Computed values

Within HSE06+D4, a neutral O vacancy (site 8 of 8) in CdZn3O4 [Cm] (32-atom cell) is found to have a calculated widest gap near the Fermi level of 1.463 eV and a calculated gap between filled and empty levels of 1.463 eV. As measured, CdZn3O4 (alloy, P63mc) has a band gap of 2.46 eV (film, near-band-edge luminescence).

Within PBE+D3(BJ), a sheet of 2H-SnS2 [P-3m1] (5 layers) is found to have a mean distance to the nearest neighbour of 2.583 Å, a height between the outermost atoms of 26.23 Å and a mean spacing of the layers of 5.816 Å.

Within SCAN, rock-salt barium oxide(001) (t_film = 11.0 Å) (remark: doubtful: it includes the strain energy of another functional's geometry) is found to have a surface energy of 0.40 J/m².

F at the O position (FO) (4-fold site) in m-hafnium oxide (12.5% F substitution) was studied in WC, where its net spin moment of the cell equals 1 μB and its largest spin moment on one atom equals 0.080 μB.

Ga5PAs4 [I-4] was studied in DFT-LDA, where its calculated widest gap near the Fermi level equals 0.778 eV and its calculated gap between filled and empty levels equals 0.778 eV. Experimentally, GaP0.2As0.8 (alloy, F-43m) has a band gap of 1.67 eV (polycrystal, 1e+17 carriers per cm³, 300 K, direct, electroreflectance).

Within PET-OMAD-S (machine-learned potential), SnPb3Ge2Si2 [Fmm2, orthorhombic] (remark: doubtful: it relaxed to a cell whose proportions differ from the given one's by over 8%) is found to have a volume of 29.7 Å³ per atom.

TaMoC2 [P-6m2, hexagonal] was studied in DFT (PBEsol) (remark: without LO-TO splitting), where its highest zone-center phonon equals 731 cm⁻¹.

Sc3In2N5 [Immm, orthorhombic] was studied in MACE-MPA-0 (machine-learned potential) (remark: without LO-TO splitting), where its highest zone-center phonon equals 583 cm⁻¹.

ZnNi3O4 [Pm-3m, cubic] was studied in r2SCAN meta-GGA (remark: not the ground state), where its magnetic moment equals 0.75 μB per atom.

Ca2SeTe(11-20) [R3m, rhombohedral] (t_film = 9.5 Å) was studied in WC, where its ionization energy equals 5.16 eV.

Within DFT (PBEsol), rock-salt tantalum carbide(110) (t_film = 6.3 Å) is found to have a work function of 4.27 eV. Experiment gives TaC (Fm-3m) a work function of 3.8 eV.

A neutral missing N atom (VN) (next to 2 In and 4 Sc) in Sc3InN4 [I4/mmm, tetragonal] (32-atom cell, chemical potentials of the pure elements) was studied in DFT-LDA (remark: doubtful: it includes the strain energy of another functional's geometry), where its formation energy equals 2.54 eV.

Nb substituting for Hf in HfSnS4 [P2/m] (under +1.5% of biaxial strain in the (100) plane ({0001} on the underlying hexagonal axes), 1 in 4) was studied in r2SCAN meta-GGA (remark: doubtful: it includes the strain energy of another functional's geometry), where its substitution energy equals 2.10 eV.

Bi at the Sn position (BiSn) in Si2GeSn [P3m1, trigonal] (11.1% Bi substitution) was studied in DFT-LDA, where its density of states within about 0.4 eV of the Fermi level equals 0.136 states/eV per atom.

Hf substituting for Zr (next to 5 C and 1 N) in Zr2CN [P4/mmm] (16.7% Hf) was studied in r2SCAN meta-GGA, where its lattice constant a equals 3.278 Å, its lattice constant c equals 13.94 Å, its mean distance from the doped site to its 6 nearest neighbours equals 2.317 Å and its change in volume per atom equals -0.859 %.

Within DFT-LDA, ScGaAl2P4 [P1] is found to have a lattice constant a of 3.868 Å, a lattice constant b of 6.363 Å, a lattice constant c of 6.861 Å, a density of 2.877 g/cm³, a mean distance to the nearest neighbour of 2.361 Å and a mean distance from Sc to its 4 nearest neighbours of 2.495 Å.

Within r2SCAN meta-GGA, beta-gallium oxide(100) (t_film = 6.1 Å) is found to have an ionization energy of 7.42 eV.

Ti4CN(100) [I-4m2, tetragonal] (t_film = 6.2 Å) was studied in DFT (PBEsol), where its mean distance to the nearest neighbour equals 2.033 Å, its distance between the film's outermost nuclei equals 4.392 Å and its shortest distance between two atoms equals 1.977 Å.

Within optB88-vdW, SnPb2SiGe4 [I-4, tetragonal] (remark: doubtful: it includes the strain energy of another functional's geometry) is found to have a formation energy of 0.16 eV per atom.

Within r2SCAN meta-GGA, rhombohedral K2Sn2O3 is found to have a highest zone-centre vibration of the computed cell of 720.0 cm⁻¹.

Within DFT (PBE), orthorhombic barium hydride(001) (t_film = 11.6 Å) is found to have an ionization energy of 3.68 eV.

Within PET-OMat-S+D3(BJ) (machine-learned potential), TaVO5(010) [P2_1/m, monoclinic] (t_film = 3.7 Å) is found to have a surface energy of 0.65 J/m².

Within DFT (PBE), CdZnSe2(11-20) [R3m, rhombohedral] (t_film = 4.2 Å) is found to have an ionization energy of 5.82 eV.

Within r2SCAN meta-GGA, the neutral F interstitial (F_i) in 2H-aluminum phosphide (36-site supercell) is found to have a largest shift of a host atom of 0.257 Å.

Within DFT (PBEsol), In2AlAs2Sb(11-20) [P3m1, trigonal] (t_film = 4.3 Å) is found to have an electron affinity of 3.67 eV.

Within DFT (PBEsol), Al2In2GaP3As2 [Pm, monoclinic] is found to have an electron effective mass of 0.11 electron masses.

Within DFT (PBE), a neutral Pd-on-Ge antisite (PdGe) (next to 6 Pd and 3 Ti) in TiPdGe [P31m, trigonal] (27-atom cell, chemical potentials of the pure elements) (remark: doubtful: it includes the strain energy of another functional's geometry) is found to have a formation energy of 1.35 eV.

An ultrathin sheet of LiBiBr4 [C2/m, monoclinic] (thickness of 2 layers) was studied in HSE06@PBE, where its ionization energy equals 7.49 eV.

Within PET-OMat-S (machine-learned potential), HgZn5Se6 [Pm, monoclinic] is found to have a formation energy of -0.61 eV per atom.

CaF2-type nickel disilicide was studied in DFT (PBE) (remark: doubtful: it includes the strain energy of another functional's geometry), where its formation energy equals -0.34 eV per atom. Experiment gives it a formation enthalpy of -94.2 kJ/mol (298 K).

pseudobrookite-type magnesium dititanate(001) (t_film = 5.0 Å) was studied in DFT (PBEsol), where its mean distance to the nearest neighbour equals 1.812 Å, its distance between the film's outermost nuclei equals 4.067 Å and its shortest distance between two atoms equals 1.680 Å.

Within PBE0@PBE, GeSi3(001) [P2/m, monoclinic] (20.1 Å slab, dangling bonds saturated with H) is found to have a calculated smallest direct gap of 1.827 eV.